First-principles data

[PW91] NaLaSn₂O₆ (space group Fm3̄m): theoretical smallest direct gap = 1.688 eV
[optB88-vdW] GaSc3O6 (space group R3), -0.5% biaxial strain in the (0001) plane: energy relative to the unstrained cell = 0.595 meV/atom, mean in-plane stress, positive in tension = -1.889 GPa
[GGA-PBE] WMo3N4 (space group P-3m1) (remark: doubtful: it includes the strain energy of another functional's geometry): energy relative to the P-6m2 order = -49.37 meV/atom
[GGA-PBE] Sn₂SSe, 2D sheet: energy of formation = -0.39 eV per atom
[GGA-PBE] Cd2ZnSeTe2 (space group P3m1), +1.5% biaxial strain in the (0001) plane: volume = 32.7 Å³ per atom
[GGA-PBEsol] Pb2ZrRuO6 (space group P4/mmm): density of states within about 0.2 eV of the Fermi level = 0.350 states/eV per atom, spin polarisation near the Fermi level = -3.81 %
[r2SCAN meta-GGA] AuCu3-type LuGa₃ (remark: without LO-TO splitting): top optical phonon = 186 cm⁻¹
[vdW-DF-cx] altaite (PbTe): volume = 34.4 Å³ per atom [expt.: volume 33.36 Å³/atom (120 K, diffraction)]